Computed values

We ran PBEsol on Cu4AuEr (No. 216) (+2.4% biaxial strain in the (001) plane) and found that its cell volume per atom is 14.6 Å³ per atom.
When AgCuTl2S4 (I-42m) (+3.6% biaxial strain in the (001) plane) is calculated with PET-MAD-S 1.6 (machine-learned potential), the cell volume per atom is 24.1 Å³ per atom.
We ran PET-MAD-S 1.6 (machine-learned potential) on AuScS2 (No. 156) and found that its cell volume per atom is 20.6 Å³ per atom.
We ran PET-OMAD-S (machine-learned potential) on Mg2Si (No. 225) and found that its cell volume per atom is 21.1 Å³ per atom. As measured, it has a volume of 21.34 Å³/atom (diffraction).
We ran r2SCAN on Ag2ZnSiSe4 (Pmn21) and found that its cell volume per atom is 24.1 Å³ per atom.
When SnLi2MgTe4 (No. 82) (at 3 GPa) is calculated with r2SCAN, the cell volume per atom is 30.0 Å³ per atom.
We ran r2SCAN on ordered Zn0.8Cd0.2S0.6Te0.4 (No. 1) and found that its cell volume per atom is 23.9 Å³ per atom.
When TbY2AuZn2 (P-3m1) is calculated with PBEsol, the cell volume per atom is 22.1 Å³ per atom.
When YRhS (F-43m) is calculated with SevenNet-0 (machine-learned potential), the cell volume per atom is 20.5 Å³ per atom.
We ran AM05 on Ga2CdO4 spinel and found that its cell volume per atom is 11.7 Å³ per atom.
When Cs2MgSnTe4 (I-42m) is calculated with r2SCAN, the cell volume per atom is 40.3 Å³ per atom.
When Sn6SiO8 (F-43m) (at 2.5 GPa) is calculated with MS0, the cell volume per atom is 17.2 Å³ per atom. Measurements on Sn6SiO8 (P63mc) at ambient pressure find a volume of 18.77 Å³/atom (diffraction).
When AuYO2 (No. 166) is calculated with HSE06, the cell volume per atom is 16.5 Å³ per atom.
When Ga4NP2As (No. 121) is calculated with MS0, the cell volume per atom is 18.2 Å³ per atom.
We ran N12 on Al3Ga2RuSc3 (No. 189) and found that its cell volume per atom is 17.2 Å³ per atom.
We ran HISS+SOC on ordered InAs0.8Sb0.2 (No. 119) (+1.6% uniaxial strain along [001]) and found that its cell volume per atom is 29.2 Å³ per atom.
We ran HSE06 on NbSc3N4 (No. 65) and found that its cell volume per atom is 10.9 Å³ per atom.
When SnIn2CaO6 (No. 146) (at 9 GPa) is calculated with r2SCAN, the cell volume per atom is 12.4 Å³ per atom.
When ordered In0.5Ga0.5As0.5Sb0.5 (No. 99) (+0.75% biaxial strain in the (001) plane) is calculated with HSE06, the cell volume per atom is 26.2 Å³ per atom.
We ran BLYP on LaCu2Ag3 (P6/mmm) and found that its cell volume per atom is 20.8 Å³ per atom.
We ran PBEsol on In2SrO4 (No. 11) and found that its cell volume per atom is 14.6 Å³ per atom. Experimentally, In2SrO4 (Pnma) has a volume of 13.10 Å³/atom (diffraction).
We ran rVV10 on GeBi2Te4 (No. 166) (-1.2% uniaxial strain along [1-100]) and found that its cell volume per atom is 33.8 Å³ per atom. In the lab, unstrained GeBi2Te4 (R-3m) shows a volume of 29.61 Å³/atom (diffraction).
We ran PBEsol on ordered Mg0.25Cd0.75S (No. 12) and found that its cell volume per atom is 19.2 Å³ per atom.
When BaPbF6 (R-3m) is calculated with PET-MAD-S 1.6 (machine-learned potential), the cell volume per atom is 15.9 Å³ per atom. In the lab, it shows a volume of 15.08 Å³/atom (diffraction).
When TaRuCo (P63/mmc) (at 3 GPa) is calculated with HSE06, the cell volume per atom is 13.3 Å³ per atom.
When CuCo3Mo2 (No. 187) is calculated with PBEsol (remark: doubtful), the cell volume per atom is 12.2 Å³ per atom.
When MoCu2Br6 (No. 148) (+1.2% biaxial strain in the (0001) plane) is calculated with r2SCAN+D3(BJ), the cell volume per atom is 26.1 Å³ per atom.
We ran MACE-MPA-0 (machine-learned potential) on B5N2P2As (No. 44) (remark: doubtful: it relaxed to a cell whose proportions differ from the given one's by over 8%) and found that its cell volume per atom is 9.5 Å³ per atom.
We ran r2SCAN on rock-salt MgSe (Fm-3m) and found that its cell volume per atom is 20.5 Å³ per atom.
We ran rVV10 on Be4Te3O (No. 215) and found that its cell volume per atom is 18.1 Å³ per atom.
When ordered In0.75Ga0.25P0.25Sb0.75 (No. 6) is calculated with r2SCAN, the cell volume per atom is 31.1 Å³ per atom.
We ran rev-vdW-DF2 on Al2PtMo (No. 123) (-1% biaxial strain in the (001) plane) and found that its cell volume per atom is 14.6 Å³ per atom.